Calculated properties

A sheet of α-GeSe (space group Pnma) (3 layers) was studied in PBE0@PBE, where its ionization potential equals 5.24 eV. In the lab, GeSe (orthorhombic (GeS-type, Pnma)) shows an ionisation energy of 5.47 eV (photoemission).
ordered Hg0.5Zn0.5Se0.5Te0.5 (space group #156) was studied in PET-OMAD-S (machine-learned potential), where its shear modulus (Hill average) equals 15.73 GPa, its Young's modulus (Hill average) equals 42.48 GPa, its elastic constant C11 equals 64.19 GPa, its elastic constant C12 equals 37.60 GPa, its elastic constant C13 equals 33.63 GPa and its elastic constant C33 equals 91.97 GPa.
Within LDA, Ge substituting for Sb in Na2Mn2AsSb (space group P4mm) (1 in 4) (remark: not the ground state) is found to have a density of states within about 0.4 eV of the Fermi level of 0.664 states/eV per atom, a spin polarisation near the Fermi level of -10.56 %, a net spin moment of the cell of 18.02 μB and a largest spin moment on one atom of 2.533 μB.
The (11-20) surface plane of Nb2CN (space group #166) (9.5 Å thick) was studied in PBEsol (remark: doubtful: it includes the strain energy of another functional's geometry), where its surface energy equals 2.85 J/m².
A (10-10) film of CdO (about 12 Å thick, with Ni for the outermost Cd) was studied in r2SCAN, where its largest spin moment on one atom equals 1.459 μB.
Within r2SCAN, a sheet of TiSTe (space group P3m1) (4 layers) (remark: doubtful) is found to have a work function of 5.18 eV.
Within HSE06@PBE, the (10-10) surface plane of 2H-gallium(III) antimonide (3.7 Å thick) is found to have an ionization potential of 5.24 eV. Experimentally, GaSb (F-43m) has an ionisation energy of 4.91 eV.
Within PBE, W5Au3 (space group Im-3m) is found to have a density of 18.81 g/cm³, a mean distance to the nearest neighbour of 2.787 Å, a lattice constant a of 6.436 Å, a mean distance from W to its 8 nearest neighbours of 2.787 Å and a mean distance from Au to its 8 nearest neighbours of 2.787 Å.
Neutral silicon on the molybdenum site (Si_Mo) in ordered W0.5Mo0.5Si2 (space group #65) (cell size N_atoms = 36) was studied in PBE, where its density of states within about 0.4 eV of the Fermi level equals 0.241 states/eV per atom.
ordered Ge0.5Si0.5O2 (space group #150) was studied in PBEsol (remark: doubtful), where its hole mass (harmonic mean over directions) equals 2.122 m_e.
Within LDA, the (11-20) surface plane of titanium(II) oxide (space group #187) (5.6 Å thick) is found to have a density of states within about 0.2 eV of the Fermi level of 0.981 states/eV per atom.
Within PBEsol, the (100) surface of Na3VO4 (space group I-42m) (5.0 Å film) is found to have an ionization potential of 4.56 eV.
YTlGe (space group #63) was studied in PBE, where its density of states within about 0.2 eV of the Fermi level equals 0.502 states/eV per atom.
The (110) surface of zinc-blende HgSe (space group F-43m) (4.4 Å film) was studied in PBE, where its calculated band gap equals 1.11 eV. In the lab, bulk HgSe (F-43m) shows a band gap of 0.0 eV (zero-gap material).
Ti4Fe8Sn3C (space group #221) was studied in LDA, where its shear modulus (Hill average) equals 89.36 GPa, its Young's modulus (Hill average) equals 237.7 GPa, its highest zone-centre vibration of the computed cell equals 340.9 cm⁻¹, its Poisson's ratio (Hill average) equals 0.330, its longitudinal speed of sound in a polycrystal equals 6.357 km/s and its transverse speed of sound in a polycrystal equals 3.203 km/s.
Within PBE, Re4S3Se2Te3 (space group Cm) (remark: doubtful: it includes the strain energy of another functional's geometry) is found to have an energy of formation of -0.06 eV per atom.
A chlorine substitutional on tellurium (Cl_Te) in ordered HfSSe0.5Te0.5 (space group #156) (1 of 4 replaced) was studied in r2SCAN (remark: doubtful: it includes the strain energy of another functional's geometry), where its substitution energy equals -1.21 eV.
Within PBE, a neutral Hf interstitial in HfZrC2 (space group R-3m) (28-atom cell, from the pure elements) is found to have a defect formation energy of 10.15 eV.
Within PET-OMat-S (machine-learned potential), Ti2TaNi3Ge3 (space group #38) is found to have an energy of formation of -0.54 eV per atom.
Within LDA, HfSn2GeO8 (space group #10) (remark: doubtful: it includes the strain energy of another functional's geometry) is found to have an energy of mixing from HfSn3O8 and HfGe3O8 in the P2/m structure of 15.89 meV/atom.
Within PW91, the (010) surface plane of IrNiGe2 (space group #11) (5.4 Å thick) is found to have a work function of 4.54 eV.
Within PBE, ordered Mg0.25Cd0.25Zn0.5O (space group #38) (remark: doubtful: it includes the strain energy of another functional's geometry) is found to have an energy of formation of -1.58 eV per atom.
Within PBE, dipotassium hexachlorotungstate (space group #225) is found to have a lattice constant a of 9.991 Å. Experiment gives it a = 9.88 Å (K2PtCl6 type).
ordered W0.5Mo0.5STe (space group #156) was studied in rVV10, where its lattice constant a equals 3.400 Å and its lattice constant c equals 13.25 Å.